DFT results

PBEsol predicts that L21 MnPd$_{2}$Ge ((001) plane strained biaxially by -1.5%) has a magnetic moment per atom of 1.01 μB/atom. When unstrained MnPd2Ge (L21, Fm-3m) is measured, the saturation moment per atom is 0.8 μB (spontaneous magnetisation at 4.2 or 5 K).

PBEsol gives shandite Ni$_{3}$Sn$_{2}$S$_{2}$ (15 GPa) an a of 5.158 Å, a unit-cell edge length c of 12.73 Å, a density of 8.116 g/cc, an avg. NN distance r$_{NN}$ of 2.273 Å, a minimum first-shell distance around S of 2.149 Å and a maximum distance from S to its first-shell neighbors of 2.149 Å. Measurements on Ni3Sn2S2 (R-3m) at ambient pressure find a = 5.461, c = 13.188 Å. Measurements on Ni3Sn2S2 (rhombohedral, R-3m) at ambient pressure find a density of 6.97 g/cm³ (calculated from X-ray cell).

vdW-DF-C09 predicts that cubic NiCoAl in F-43m ((001) plane strained biaxially by -0.75%) has an electronic DOS in a window of about ±0.2 eV centered on the Fermi energy of 1.562 states/eV per atom, an average Fermi velocity of 1.623 10⁵ m/s, a spin polarization ratio near the Fermi energy of -65.64 % and a maximum spin magnetic moment on a single atom of 0.657 Bohr magnetons.

LDA predicts that SnGeS2 in Cmc21 has a lowest zone-center optical phonon frequency (negative if imaginary) of -53.18 cm⁻¹.

PBE gives Heusler Co2MnGa in Fm-3m (-0.75% uniaxial strain along [110]) an electronic DOS in a window of about ±0.2 eV centered on the Fermi energy of 0.584 states/eV per atom, an average Fermi velocity of 1.931 10⁵ m/s, a spin polarization ratio near the Fermi energy of 68.47 %, a maximum spin magnetic moment on a single atom of 2.737 Bohr magnetons, an E$_{strain}$ of 0.442 meV atom⁻¹ and a uniaxial stress (+ tensile, − compressive) of -1.656 GPa. In experiments on unstrained Co2MnGa (L21, Fm-3m), the ordered moment is 3 μB (for Mn).

LDA gives monoclinic CdSnCl$_{4}$ in C2/m an electron band mass of 0.61 mₑ.

PBE+D3(BJ) predicts that trigonal Cd$_{2}$AsCl in P3m1 has a lowest zone-center optical phonon frequency (negative if imaginary) of 20.61 cm⁻¹.

PBEsol gives hexagonal ordered Zr$_{0.5}$Ti$_{0.5}$N in P-6m2 ((0001) plane strained biaxially by +1.5%) a lowest zone-center optical phonon frequency (negative if imaginary) of 202.2 cm⁻¹.

PBEsol predicts that LaFeO3 in Pm-3m has a V/N of 11.0 A^3/atom. Experiment gives LaFeO3 (Pnma) a volume of 12.11 Å³/atom (diffraction).

PBE+D3(BJ) gives tetragonal Ba$_{2}$AuScCl$_{8}$ in P4mm a V/N of 27.1 A^3/atom.

PBE predicts that cubic Ni$_{3}$Pd in Pm-3m (cell parameters taken from PdPt$_{3}$) has an electronic DOS in a window of about ±0.2 eV centered on the Fermi energy of 2.192 states/eV per atom, a spin polarization ratio near the Fermi energy of -85.87 % and a maximum spin magnetic moment on a single atom of 0.894 Bohr magnetons.

PBE gives chalcopyrite MgSiAs2 in I-42d a calculated lowest direct bandgap of 1.257 eV. Measurements on it find a band gap of 1.83 eV.